DFT results

crystal  space group  system  functional  remark  result  measured
MoW3S8  R3m  -2.25% biaxial strain in the (0001) plane, other dimensions held  hybrid DFT (HSE06)  -  computed energy band gap 1.45 eV  Mo0.25W0.75S2 (R3m): band gap 2.27 eV (nanostructure, 1 layer, 295 K, scanning tunnelling spectroscopy)
CSiO<sub>4</sub>  No. 109  uniaxially strained by -2.4% along [110]  DFT (PBEsol)  -  computed lowest direct bandgap 4.947 eV  -
GeCSe4  Cc  -  MACE-MPA-0 (machine-learned potential)  -  G<sub>Hill</sub> 6.74 GPa; aggregate Young's modulus Y (VRH) 17.22 GPa; Poisson's ratio (Hill) 0.277; longitudinal wave velocity of the polycrystalline aggregate 2.376 km/s; v<sub>t</sub> (polycrystal) 1.320 km/s; θ<sub>D</sub> from the mean sound velocity 143.0 K  -
CdZnSSe  No. 25  -  PET-MAD-S 1.6 (machine-learned potential)  -  G<sub>Hill</sub> 22.53 GPa; aggregate Young's modulus Y (VRH) 60.09 GPa; Poisson's ratio (Hill) 0.334; longitudinal wave velocity of the polycrystalline aggregate 4.243 km/s; v<sub>t</sub> (polycrystal) 2.120 km/s; θ<sub>D</sub> from the mean sound velocity 245.8 K  -
In<sub>2</sub>SeS  No. 187  -  PET-OMAD-S+D3(BJ) (machine-learned potential)  -  atomic volume 25.8 Å^3/atom  -
CeLaRu<sub>4</sub>  No. 216  4 GPa  DFT (PBEsol)  -  atomic volume 17.4 Å^3/atom  -
TaWO5  Amm2  -  DFT (PBEsol)  -  longest O bond length in the first coordination shell 2.127 Å  -
Ta2CoCu  P4/mmm  -  EAM (force field)  doubtful: it relaxed to a cell whose proportions differ from the given one's by over 8%  G<sub>Hill</sub> 42.10 GPa; aggregate Young's modulus Y (VRH) 114.3 GPa; single-crystal elastic constant C11 186.2 GPa; single-crystal elastic constant C12 90.00 GPa; single-crystal elastic constant C13 180.3 GPa; single-crystal elastic constant C33 265.1 GPa  -
HgZn<sub>3</sub>S<sub>3</sub>Se  No. 156  -  RPBE  -  harmonic average of the effective mass of holes over crystal directions 0.386 mₑ  -
InGaO3  C2/m  -  DFT (r2SCAN)  -  a-axis length 11.22 Å; b-axis lattice constant 3.140 Å; lattice constant c 6.756 Å; mass density 6.702 g/cm3; average nearest-neighbor distance ⟨d<sub>NN</sub>⟩ 1.968 Å; lattice parameter β (conventional cell) 104.5 degrees  -
NbMoO<sub>5</sub>  No. 38  8 GPa  HSEsol  -  maximum atom-resolved spin moment 0.362 Bohr magnetons  -
Pt<sub>4</sub>GeSi<sub>3</sub>  No. 160  -  DFT (PBEsol)  -  formation energy per atom -0.53 eV atom⁻¹  -
Tl2Ga2SeSTe2  -  2D slab  HSE06+D3(BJ)  -  computed energy band gap 1.72 eV  -
MgCd2ZnO4  Pm  +3% uniaxial strain along [001]  PBE+D3(BJ)  -  computed lowest direct bandgap 0.596 eV  -
Zn<sub>2</sub>Cl<sub>3</sub>Br  No. 156  -  PBE0@PBE  -  computed energy band gap 5.24 eV  -
Ag<sub>2</sub>NiSn  No. 6  -  MACE-MPA-0 (machine-learned potential)  -  G<sub>Hill</sub> 18.40 GPa; aggregate Young's modulus Y (VRH) 51.24 GPa  -